Simulation summary

1. layered hexagonal (held flat) AlN with compensating vacancies on 2.08% of the cation sites and compensating vacancies on 2.08% of the N sites, Al47N47 cell at its equilibrium lattice parameters: LDA cell length a 3.285 Å, cell length c 4.101 Å
2. vacancy-compensated Be-doped wurtzite GaN (Be on 18.8% of cation sites, vacancies on 6.25% of N sites), 0 GPa, Ga39Be9N45 quasirandom supercell, single configuration: LDA (remark: not checked against measurements) cell length a 3.115 Å, cell length c 5.064 Å
3. GaN:Sc (25 cat%), layered hexagonal structure with the layers fixed flat, epitaxially strained to the (0001) plane of the wurtzite phase at +2% biaxial strain, single Ga36Sc12N48 SQS: r²SCAN (remark: not checked against measurements) cell length a 3.339 Å, cell length c 4.761 Å
4. wurtzite GaN with Be on 25% of the cation sites and Sn on 25% of the cation sites, stress-free, one quasi-random Ga24Be12Sn12N48 cell: PBEsol (remark: not checked against measurements) cell length a 3.177 Å, cell length c 5.145 Å
5. 180° domain wall on the (10-10) plane in wurtzite Al0.574Sc0.213Y0.213N, zigzag inversion domain boundary (IDB*), single random configuration of 216 sites: r2SCAN+rVV10 lattice parameter a of a single domain 3.362 Å, c-axis lattice parameter (single domain) 5.100 Å
6. Al8Cu4Lu (space group #139): r²SCAN cell length a 8.710 Å, cell length c 5.061 Å
7. Dy-substituted wurtzite GaN (25% cation-site substitution), 0 GPa, Ga36Dy12N48 quasirandom supercell, single configuration: LDA (remark: not checked against measurements) cell length a 3.309 Å, cell length c 5.233 Å
8. PdIn (space group Pm-3m): PBEsol cell length a 3.2473 Å; vs measured: a = 3.243 Å
9. ZnO:Cd (50 cat%), layered hexagonal structure with the layers fixed flat, 0 GPa, Zn24Cd24O48 quasirandom supercell, single configuration: LDA (remark: not checked against measurements) cell length a 3.576 Å, cell length c 4.581 Å
10. CsCl-type LiPb: RPBE (remark: the lattice has imaginary phonons at 295 K in one or more functionals) cell length a 3.6222 Å; vs measured: a = 3.529 Å (β, CsCl type, high-temperature form)
11. wurtzite Al0.67Sc0.33N with La on 16.7% of the cation sites, (0001) film at +2% biaxial strain, one quasi-random Al24Sc16La8N48 cell: LDA (remark: not checked against measurements) cell length a 3.459 Å, cell length c 4.947 Å
12. polar orthorhombic (space group No. 29) Hf0.5Zr0.5O2 with Y on 6.25% of cation sites, compensating V_O on 1.56% and uncompensated V_O on 1.56% of O sites, 0 GPa, Hf15Zr15Y2O62 quasirandom supercell, single configuration: r²SCAN (remark: not checked against measurements) cell length a 5.279 Å, unit-cell parameter b 5.068 Å, cell length c 5.098 Å